{"formula": "monoclinic ordered In0.5Ga0.5P0.75As0.25", "sg": "#6", "xc": "PBE", "volume [Å^3/atom]": 24}
{"formula": "rhombohedral In2CoNiBi2", "sg": "#160", "case": "+2.25% [0001] uniaxial strain", "xc": "PET-OMat-S (machine-learned potential)", "volume [Å^3/atom]": 22}
{"formula": "trigonal CdZn2S2Se", "sg": "#156", "xc": "PBE", "volume [Å^3/atom]": 23}
{"formula": "KAlSTe", "sg": "Pmm2", "case": "at 1.5 GPa", "xc": "PET-OMat-S (machine-learned potential)", "volume [Å^3/atom]": 31}
{"formula": "delta-ZnCl2", "xc": "PET-OMAD-S (machine-learned potential)", "volume [Å^3/atom]": 26, "observed": "ZnCl2 (P21/c): volume = 25.33 Å³/atom (diffraction)"}
{"formula": "orthorhombic ZrSiGe2", "sg": "#25", "xc": "PBEsol", "volume [Å^3/atom]": 20}
{"formula": "3R-MoSe2", "sg": "#160", "case": "(0001) in-plane biaxial strain of +2%", "xc": "GFN1-xTB (tight binding)", "volume [Å^3/atom]": 21}
{"formula": "Sn3Ge3Si4", "sg": "Imm2", "case": "+0.75% biaxial strain in the (001) plane", "xc": "MACE-MPA-0 (machine-learned potential)", "volume [Å^3/atom]": 25}
{"formula": "HfSiO4", "sg": "Cmmm", "xc": "WC", "volume [Å^3/atom]": 10, "observed": "HfSiO4 (I41/amd): volume = 10.73 Å³/atom (diffraction)"}
{"formula": "tetragonal TiCoAl2", "sg": "#139", "xc": "EAM (force field)", "remark": "doubtful: it relaxed to a cell whose proportions differ from the given one's by over 8%", "volume [Å^3/atom]": 16}
{"formula": "trigonal ordered AlP0.5As0.5", "sg": "#156", "xc": "PET-MAD-S 1.6 (machine-learned potential)", "volume [Å^3/atom]": 22}
{"formula": "hexagonal Zn2PBr", "sg": "#187", "xc": "revTPSS", "volume [Å^3/atom]": 21}
{"formula": "orthorhombic La2CoO4", "sg": "#64", "case": "relaxed from Cmce", "xc": "PBEsol", "volume [Å^3/atom]": 13, "observed": "volume = 13.50 Å³/atom (diffraction)"}
{"formula": "rhombohedral LiAg", "sg": "#166", "xc": "PET-MAD-S 1.6 (machine-learned potential)", "volume [Å^3/atom]": 16, "observed": "LiAg (Pm-3m): volume = 15.90 Å³/atom (diffraction)"}
{"formula": "Ga2AlAs3", "sg": "I-4m2", "xc": "vdW-DF-cx", "volume [Å^3/atom]": 24}
{"formula": "ZrVN2", "sg": "P-6m2", "xc": "r²SCAN+rVV10", "volume [Å^3/atom]": 10}
{"formula": "monoclinic FeAu2F8", "sg": "#14", "xc": "PBE+U", "volume [Å^3/atom]": 16}
{"formula": "hexagonal AuScO2", "sg": "#194", "xc": "PET-OMat-S (machine-learned potential)", "volume [Å^3/atom]": 14}
{"formula": "trigonal Ga2AlN3", "sg": "#156", "case": "P3m1 ordering, 33% unlike pairs", "xc": "r2SCAN", "volume [Å^3/atom]": 11}
{"formula": "MnCoPt3Pd3", "sg": "P-4m2", "case": "-3.6% uniaxial strain along [001]", "xc": "PBE", "volume [Å^3/atom]": 15}
{"formula": "ReO3", "sg": "P6322", "xc": "MACE-MPA-0 (machine-learned potential)", "volume [Å^3/atom]": 12, "observed": "ReO3 (Pm-3m): volume = 13.02 Å³/atom (diffraction)"}
{"formula": "CsCl-type RhAl", "xc": "LDA", "volume [Å^3/atom]": 13}
{"formula": "wurtzite Si0.5Ge0.5", "sg": "#186", "xc": "revPBE", "volume [Å^3/atom]": 22}
{"formula": "trigonal KNaSi7", "sg": "#156", "xc": "PET-OMat-S (machine-learned potential)", "volume [Å^3/atom]": 20}
{"formula": "rhombohedral ordered In0.5Al0.5Sb", "sg": "#160", "xc": "PET-OMat-S (machine-learned potential)", "volume [Å^3/atom]": 33}
{"formula": "orthorhombic YRe2SiC", "sg": "#63", "case": "(001) in-plane biaxial strain of +1%", "xc": "PET-OMat-S (machine-learned potential)", "volume [Å^3/atom]": 16}
{"formula": "orthorhombic ordered Na2AuSb0.5As0.5", "sg": "#38", "case": "(100) in-plane biaxial strain of -0.75%", "xc": "PBE", "volume [Å^3/atom]": 25}
{"formula": "trigonal ordered HgS0.25Se0.25Te0.5", "sg": "#156", "xc": "LDA", "volume [Å^3/atom]": 31}
{"formula": "cubic ordered In0.25Ga0.75As", "sg": "#215", "xc": "r2SCAN", "volume [Å^3/atom]": 24}
{"formula": "orthorhombic BaCeNCl3", "sg": "#46", "case": "(001) in-plane biaxial strain of +2.4%", "xc": "PET-OMat-S (machine-learned potential)", "volume [Å^3/atom]": 28}
{"formula": "cubic Sr4P3", "sg": "#220", "xc": "PBE", "volume [Å^3/atom]": 29}
{"formula": "NbSi4C5", "sg": "I-4m2", "xc": "PET-OMat-S (machine-learned potential)", "volume [Å^3/atom]": 11}